DFT results

We ran AM05 on Sr₂ZnSn₂OS₆ (space group P4̄2₁m, No. 113) and found that its V/N is 24.7 Å³ per atom. We ran optB86b-vdW on Magnéli phase tetravanadium heptoxide and found that its V/N is 10.0 Å³ per atom. As measured, V4O7 (P-1) has a volume of 9.82 Å³/atom (diffraction). We ran r2SCAN meta-GGA on K₂WO₄ (dipotassium tungstate) (space group C2/m, No. 12) and found that its V/N is 18.3 Å³ per atom. In experiments on it, the volume is 18.36 Å³/atom (diffraction). We ran r2SCAN+rVV10 on alpha-phosphorus sesquisulfide and found that its V/N is 24.5 Å³ per atom. In the lab, it shows a volume of 24.29 Å³/atom (diffraction). We ran r2SCAN0 on CsCl-type ZrRu and found that its V/N is 17.2 Å³ per atom. Measurements on it find a volume of 17.21 Å³/atom (diffraction). When LaIr₃ (space group R3̄m, No. 166) is calculated with HSE06 hybrid DFT, the V/N is 18.3 Å³ per atom. We ran MS2 on Cs₂CdGe₃S₈ (space group P2₁2₁2₁, No. 19) and found that its V/N is 30.7 Å³ per atom. Experiment gives it a volume of 28.32 Å³/atom (293 K, diffraction). When Lu₅Sn₃ (space group P6₃/mcm, No. 193) is calculated with r2SCAN0, the V/N is 26.3 Å³ per atom. We ran DFT (PBE) on chalcopyrite silver indium selenide (space group I4̄2d, No. 122) and found that its V/N is 29.0 Å³ per atom. Experiment gives it a volume of 27.27 Å³/atom (diffraction). When FeB-type thorium monosilicide is calculated with BEEF-vdW, the V/N is 24.3 Å³ per atom. Experiment gives ThSi (Pnma) a volume of 24.08 Å³/atom (diffraction). When BaFeF₄ (space group Cmc2₁, No. 36) is calculated with r2SCAN meta-GGA, the V/N is 15.1 Å³ per atom. When it is measured, the volume is 15.33 Å³/atom (diffraction). We ran optB88-vdW on hexagonal Mn5Si3 (space group P63/mcm) and found that its V/N is 11.6 Å³ per atom. Measurements on it find a volume of 12.38 Å³/atom (diffraction). When CaV₂O₆ (calcium metavanadate) (space group C2/m, No. 12) is calculated with rVV10, the V/N is 13.9 Å³ per atom. When sphalerite (zinc sulphide) is calculated with HSE06 hybrid DFT, the V/N is 20.0 Å³ per atom. Measurements on it find a volume of 19.78 Å³/atom (diffraction). We ran DFT-LDA on Eu3Fe5O12 (space group Ia-3d) and found that its V/N is 11.1 Å³ per atom. Experimentally, it has a volume of 12.20 Å³/atom (diffraction). When wurtzite AlN (space group P63mc) is calculated with SCAN, the V/N is 10.3 Å³ per atom. As measured, it has a volume of 10.43 Å³/atom (diffraction).